PBEsol predicts that ordered LiCl0.5Br0.5 (I-42d, tetragonal) has a mean clamped-ion dielectric constant of 2.704, a long-wavelength refractive index n∞ averaged over polarisation directions of 1.644 and a refractive index difference ne − no of 0.002.
GAM gives Ca2LaTaSe6 (R-3) (remark: without LO-TO splitting) a highest phonon wavenumber at q = 0 (without LO–TO splitting) of 216 1/cm.
r2SCAN gives Ta2AuAl (P4/mmm, tetragonal) a cell parameter a of 2.859 Å, a c-axis length of 8.214 Å, a ρ of 14.49 g/cm^3 and an average nearest-neighbor distance of 2.823 Å.
HSE06 gives AlVO4 (C2/m) a calculated lowest direct bandgap of 4.376 eV.
PET-OMat-S (machine-learned potential) predicts that HfTeH2 (I4mm) has a polycrystalline shear modulus in the Voigt-Reuss-Hill approximation of 57.88 GPa, a Young's modulus (Voigt–Reuss–Hill average) of 139.9 GPa, an elastic stiffness coefficient c11 of 214.8 GPa, an elastic stiffness coefficient c12 of 17.14 GPa, an elastic stiffness coefficient c13 of 31.94 GPa and an elastic stiffness coefficient c33 of 138.2 GPa.
MEAM (force field) predicts that MoPd4 (R-3m, rhombohedral) (-0.75% (0001) biaxial strain) has a softest optical mode frequency at q = 0 (negative if unstable) of 55.91 1/cm.
As measured, unstrained CuInS2 (I-42d) has a band gap of 1.54 eV (direct). TPSSh gives CuAu-ordered CuInS2 (P-4m2, tetragonal) (+3% (100) biaxial strain) a calculated lowest direct bandgap of 0.592 eV, a strain energy of 12.78 meV/atom and a ⟨σ∥⟩ (tension positive) of 3.500 GPa.
r2SCAN+D3(BJ)-ATM gives ordered Al0.5InGa0.5SSe2 (P1, triclinic) a mean clamped-ion dielectric constant of 5.966 and a long-wavelength refractive index n∞ averaged over polarisation directions of 2.443.
PET-MAD-S 1.6 (machine-learned potential) predicts that YAlF6 (Fm-3m) (remark: without LO-TO splitting) has a highest phonon wavenumber at q = 0 (without LO–TO splitting) of 652 1/cm.
GW (G₀W₀@r2SCAN) gives Cs4Sn3PbSb4 (P3m1, trigonal) a calculated lowest direct bandgap of 0.519 eV.
PBEsol gives TiTa2V3N6 (P3m1) (on the lattice of TiTa2Nb3N6) a net magnetic moment μ of 0.06 μ_B/atom.
HSE06 predicts that Mg2Cd5STe6 (R3m, rhombohedral) (+2.4% (0001) biaxial strain) has a cell parameter a of 4.664 Å, a c-axis length of 76.44 Å, a ρ of 4.872 g/cm^3, an average nearest-neighbor distance of 2.767 Å, a min. S–1NN distance of 2.433 Å and a longest S bond length in the first coordination shell of 2.755 Å.
PET-MAD-S 1.6 (machine-learned potential) gives Ga2AlN3 (P3m1, trigonal) (+3% [0001] uniaxial strain, lateral dimensions fixed) a strain energy of 12.55 meV/atom and a tension-positive uniaxial stress of 11.93 GPa.
PBEsol gives Mg3Cd4S5Se2 (R3m, rhombohedral) a formation energy of -0.92 eV/atom.
LAK gives CN2OS2 (P212121, orthorhombic) (at a pressure of 2 GPa) a calculated energy gap of 2.32 eV.
MACE-MPA-0 (machine-learned potential) predicts that Ba3Sn2O7 (Cmmm) has a cell volume per atom of 16.7 Å³/atom.
MACE-MPA-0 (machine-learned potential) predicts that HfCu4ZnAl2 (P4/mmm, tetragonal) has an elastic stiffness coefficient c44 of 78.14 GPa, a Poisson's ratio νH in the Hill approximation of 0.329, a vL (polycrystal) of 4.948 km/s, a polycrystalline transverse sound velocity of 2.498 km/s and a ΘD (elastic) of 344.2 K.
r2SCAN gives CuAu-ordered CuAlSe2 (P-4m2) a formation energy of -0.75 eV/atom.
HSE06 predicts that NbMoTe4 (P-6m2) has a density of electronic states g(E) within roughly 0.2 eV on either side of the Fermi level of 0.408 states/eV per atom.
As measured, Na2SnTeO6 (P21/c) has a volume of 11.35 Å³/atom (diffraction). r2SCAN gives Na2SnTeO6 (R-3, rhombohedral) a cell volume per atom of 11.6 Å³/atom.
PBEsol predicts that CaMgZn2Al (I-4m2, tetragonal) has a cell volume per atom of 20.2 Å³/atom.
PBEsol gives CaMgS2 (P4/mmm, tetragonal) (remark: without LO-TO splitting) a highest phonon wavenumber at q = 0 (without LO–TO splitting) of 320 1/cm.
HISS gives BaMgGa3 (I-4m2, tetragonal) a bulk modulus of 47 GPa.
HSE06 predicts that MgHfN2 (R-3m) (at 2.5 GPa) has a calculated energy gap of 2.22 eV.
r2SCAN gives SiSe2 (Fdd2) a calculated lowest direct bandgap of 2.650 eV.
PBEsol gives ordered Mg0.5Cd0.5I (P63/mmc, hexagonal) an electron effective mass m* of 0.35 m₀.
HISS predicts that kotulskite (PdTe) (P63/mmc) has a density of electronic states g(E) within roughly 0.2 eV on either side of the Fermi level of 0.414 states/eV per atom and a mean Fermi velocity ⟨vF⟩ of 7.168 10⁵ m/s.
r2SCAN gives Mg3Cd2ZnTe6 (P3m1, trigonal) a softest optical mode frequency at q = 0 (negative if unstable) of 20.95 1/cm, a directionally averaged lattice thermal conductivity κL at 300 K of 4.616 W/m-K, a phonon thermal conductivity perpendicular to the c-axis at 300 K of 5.401 W/m-K and a lattice thermal conductivity (κxx + κyy + κzz)/3 at 300 K with one isotope per element of 4.744 W/m-K.
MACE-MPA-0 (machine-learned potential) gives ordered AuMg0.5Zn0.5 (P4/mmm, tetragonal) an elastic stiffness coefficient c44 of 41.75 GPa and a Poisson's ratio νH in the Hill approximation of 0.391.
HSE06 predicts that KIrS2 (P3m1, trigonal) has a calculated lowest direct bandgap of 2.285 eV.
When GdTlS2 (R-3m) is measured, a = 4.052, c = 22.404 Å (polycrystal, X-ray diffraction). PBEsol predicts that GdTlS2 (R-3m) has a cell parameter a of 4.008 Å, a c-axis length of 22.05 Å, a ρ of 6.915 g/cm^3, an average nearest-neighbor distance of 2.859 Å and an average nearest-neighbor distance around Tl (CN = 6) of 3.183 Å.
HSE06 gives AgCuBi (I4mm, tetragonal) (lattice fixed to that of AgCuIn) a calculated energy gap of 0.00 eV.